formula & symmetry & system & observed & method & remark & volume [Å^3/atom] \\
\hline
La3RuSn & Pm-3m & at 4 GPa & - & r²SCAN & - & 30.1 \\
ZrSnTe10 & Amm2 & at 8 GPa & - & rev-vdW-DF2 & doubtful: it relaxed to a cell whose proportions differ from the given one's by over 8% & 27.5 \\
ZrW$_{2}$SeS$_{5}$ & #8 & - & - & r2SCAN+rVV10 & - & 19.9 \\
C$_{4}$H$_{3}$BrN$_{2}$ & #14 & - & volume = 12.61 Å³/atom (193 K, diffraction) & HSE06+D3(BJ) & - & 12.4 \\
WMoIr2Co4 & Amm2 & +0.5% biaxial strain in the (001) plane & - & GGA-PBEsol & - & 12.4 \\
La$_{2}$Fe$_{4}$RhB$_{4}$ & #69 & - & - & MACE-MPA-0 (machine-learned potential) & - & 12.9 \\
C$_{18}$H$_{12}$N$_{2}$O$_{2}$ & #5 & at 6 GPa & - & rVV10 & - & 7.9 \\
Sr$_{3}$Sc$_{2}$HfO$_{9}$ & #164 & - & - & GGA-PBEsol & - & 13.7 \\
NbSi5C6 & P-4m2 & - & - & GFN1-xTB (tight binding) & - & 11.7 \\
MoTiSe2Te2 & P3m1 & at 1.5 GPa & - & rev-vdW-DF2 & - & 22.6 \\
MoSe$_{2}$ & #12 & - & - & rVV10 & - & 21.6 \\
ScO$_{2}$ & #141 & - & - & r²SCAN & - & 13.9 \\
TiFeCoIn & #216 & - & - & r²SCAN & - & 13.6 \\
Y3ScO6 & R-3 & +2.25% biaxial strain in the (10-10) plane & - & GGA-PBEsol & - & 14.2 \\
V$_{3}$PbC & #63 & at 8 GPa & - & PET-OMat-S (machine-learned potential) & - & 13.7 \\
Sc$_{3}$Rh$_{2}$Pt & #123 & - & - & HISS & doubtful: the k-mesh, or the interpolation on it, may be too coarse & 16.8 \\
BaSi$_{2}$ & #212 & +1.5% biaxial strain in the (001) plane & unstrained BaSi2 (P-3m1): volume = 25.20 Å³/atom (diffraction) & r²SCAN & - & 25.9 \\
Sc$_{2}$NiIn$_{8}$ & #123 & - & - & MACE-MPA-0 (machine-learned potential) & - & 22.4 \\
MnAl$_{12}$ & #204 & -0.75% uniaxial strain along [111] & - & MACE-MPA-0 (machine-learned potential) & - & 15.7 \\
MnTe$_{2}$ & #64 & - & MnTe2 (Pa-3): volume = 27.89 Å³/atom (diffraction) & r2SCAN+rVV10 & - & 27.0 \\
Pd$_{4}$CuAgSn$_{2}$ & #129 & - & - & GGA-PBEsol & - & 15.7 \\
InAl$_{2}$P$_{2}$Bi & #44 & - & - & GGA-PBEsol & - & 25.3 \\
TiTa$_{2}$GeC$_{4}$ & #160 & - & - & PET-OMAD-S (machine-learned potential) & - & 10.6 \\
Ta$_{4}$CoFe$_{3}$ & #123 & - & - & r2SCAN+rVV10 & - & 14.2 \\